Mg2Cu3SbO6 (R-3c): calculated and measured properties

Lattice constant c: calculated: DFT (r2SCAN) 34.46 Å | measured: 34.327 Å
Lattice constant a: calculated: DFT (r2SCAN) 5.341 Å | measured: 5.344 Å